Computed values

When TaVW2 [#123] (lattice parameters set to TaNbW2 values) is calculated with vdW-DF-cx, the computed bandgap energy is 0.0 eV.
We ran PBE+D3 on cuprite cuprous oxide ([001] axis strained uniaxially by +1.5%) and found that its computed bandgap energy is 0.5 eV. In experiments on unstrained Cu2O (Pn-3m), the band gap is 2.17 eV.
When AlGaInN3 [#156] (-2.4% (0001) biaxial strain) is calculated with GW (G0W0@PBE), the computed bandgap energy is 1.6 eV.
We ran r2SCAN+D3(BJ) on CaCd2P2 [#164] (lattice parameters set to CaZn2P2 values) and found that its computed bandgap energy is 1.3 eV.
When Mg2O3Zn [#139] is calculated with HSE06@PBE, the computed bandgap energy is 4.3 eV.
When sphalerite (zinc sulfide) (external pressure of 7.5 GPa) is calculated with HSE06@PBE, the computed bandgap energy is 3.8 eV. In the lab, ZnS (zincblende, F-43m) at ambient pressure shows a band gap of 3.68 eV (300 K).
When alpha-beryllium oxide is calculated with SCAN, the computed bandgap energy is 8.6 eV. When BeO (P63mc) is measured, the band gap is 10.6 eV (wurtzite).
We ran PBEsol+SOC on AsBMo2 [#187] (lattice parameters set to Mo2AsP values) and found that its computed bandgap energy is 0.0 eV.
When cubic boron phosphide is calculated with HSE06 hybrid DFT, the computed bandgap energy is 2.0 eV. In the lab, it shows a band gap of 2.1 eV (zincblende, 300 K).
When rhombohedral lanthanum aluminate [#167] (+1% (0001) biaxial strain) is calculated with PBE0@PBE, the computed bandgap energy is 6.7 eV. Experimentally, unstrained LaAlO3 (R-3c) has a band gap of 5.6 eV (single crystal, optical measurement).
When CNbRuZr [#187] is calculated with r2SCAN meta-GGA, the computed bandgap energy is 0.0 eV.
We ran HSE06@PBE on Br2CsF [#123] (+1% (001) biaxial strain) and found that its computed bandgap energy is 3.1 eV.
We ran DFT-LDA on GaN3Sc2 [#71] and found that its computed bandgap energy is 0.8 eV.
We ran DFT (PBEsol) on wurtzite indium phosphide [#186] and found that its computed bandgap energy is 0.6 eV. Experiment gives InP (P63mc) a band gap of 1.42 eV (nanostructure, 300 K, photoluminescence).
We ran HSE03 on Al2NP [#115] and found that its computed bandgap energy is 0.0 eV.
When 2H graphite (carbon) (+4.5% shear deformation between [1-100] and [11-20]) is calculated with HSE06 hybrid DFT, the computed bandgap energy is 0.0 eV. Experimentally, unstrained C (graphite, P63/mmc) has a band gap of 0.0 eV (0 K).